Simulation summary

MS2 run on MnAs in P63/mmc, started as P63/mmc finished: density of states within about 0.2 eV of the Fermi level = 0.548 states/eV per atom, mean Fermi velocity = 4.291 10⁵ m/s, spin polarisation near the Fermi level = -38.37 %, largest spin moment on one atom = 2.840 μB [experiment: ordered moment 3.3 μB (for Mn, at 4 K, by neutron diffraction)]
GGA-PBE run on NiSBr, 2D slab finished: density of states within about 0.2 eV of the Fermi level = 0.621 states/eV per atom
GGA-PBEsol run on Sc4IrPtGa2 in R-3m, -0.8% equibiaxial strain in (0001) finished: density of states within about 0.2 eV of the Fermi level = 0.491 states/eV per atom, energy relative to the unstrained cell = 1.806 meV/atom, mean in-plane stress, positive in tension = -1.879 GPa
GGA-PBEsol run on MgY2C2 in P-6m2, using the MgSc2C2 cell parameters finished: density of states within about 0.2 eV of the Fermi level = 0.058 states/eV per atom
GGA-PBEsol run on RuIr in P-6m2, -2% equibiaxial strain in (0001) finished: density of states within about 0.2 eV of the Fermi level = 0.872 states/eV per atom, mean Fermi velocity = 5.808 10⁵ m/s, energy relative to the unstrained cell = 29.11 meV/atom, mean in-plane stress, positive in tension = -17.59 GPa
GGA-PBE run on B1 InN, +1.5% biaxial strain in (001), no Poisson relaxation (remark: doubtful) finished: density of states within about 0.2 eV of the Fermi level = 0.028 states/eV per atom
DFT-LDA run on SnGe3 in P3m1, +1% equibiaxial strain in (11-20) finished: density of states within about 0.2 eV of the Fermi level = 0.096 states/eV per atom, energy relative to the unstrained cell = 1.881 meV/atom, mean in-plane stress, positive in tension = 1.318 GPa
rVV10 run on RhO2, 2D slab finished: density of states within about 0.2 eV of the Fermi level = 0.964 states/eV per atom
DFT-LDA run on Bi2Mn2O3Se2 in I4/mmm (remark: not the ground state) finished: density of states within about 0.2 eV of the Fermi level = 0.431 states/eV per atom, spin polarisation near the Fermi level = -8.19 %, largest spin moment on one atom = 3.597 μB
PBE+D3(BJ) run on MgHg2SnO5 in P3m1 finished: density of states within about 0.2 eV of the Fermi level = 0.481 states/eV per atom
optB86b-vdW run on Sr2ScReO6 in Fm-3m, +1.5% biaxial strain in the (001) plane finished: density of states within about 0.2 eV of the Fermi level = 0.439 states/eV per atom
GGA-PBE run on Y2PCl3 in P4/mmm, -4.5% equibiaxial strain in (100) finished: density of states within about 0.2 eV of the Fermi level = 0.203 states/eV per atom, energy relative to the unstrained cell = 62.37 meV/atom, mean in-plane stress, positive in tension = -9.219 GPa